Simulation summary

## orthorhombic ZnHg2Se2Te (space group Immm), on the lattice of Cd2ZnSe2Te
LDA results
density of electronic states g(E) within roughly 0.2 eV on either side of the Fermi level: 0.407 states/eV per atom

## L12-ordered PtFe3
LDA results
density of electronic states g(E) within roughly 0.2 eV on either side of the Fermi level: 1.466 states/eV per atom
average band velocity magnitude at EF: 3.713 10⁵ m/s
largest atomic spin magnetic moment: 0.000 Bohr magnetons
spin polarization near the Fermi level: 7.34 %
experiment: ordered moment 2.7 μB (for Fe)

## tetragonal LaC2 (space group I4/mmm), at 6 GPa
revPBE+D3(BJ) results
density of electronic states g(E) within roughly 0.2 eV on either side of the Fermi level: 0.323 states/eV per atom
average band velocity magnitude at EF: 7.508 10⁵ m/s

## β-tin Si, -1% biaxial strain in the (001) plane
PBEsol results
density of electronic states g(E) within roughly 0.2 eV on either side of the Fermi level: 0.351 states/eV per atom
average band velocity magnitude at EF: 12.59 10⁵ m/s
average in-plane stress (tensile positive): -2.949 GPa

## orthorhombic AlSb (space group Cmcm)
revTPSS results
density of electronic states g(E) within roughly 0.2 eV on either side of the Fermi level: 0.310 states/eV per atom
energy relative to zinc blende: 97.41 meV/atom

## HfNbO4 (space group P-4m2)
LAK results
density of electronic states g(E) within roughly 0.2 eV on either side of the Fermi level: 0.681 states/eV per atom

## orthorhombic W3ZrSi4 (space group Pmm2)
PBEsol results
density of electronic states g(E) within roughly 0.2 eV on either side of the Fermi level: 0.424 states/eV per atom

## monoclinic SnInAg7Au (space group Pm), +1.6% uniaxial strain along [001]
optB88-vdW results
density of electronic states g(E) within roughly 0.2 eV on either side of the Fermi level: 0.309 states/eV per atom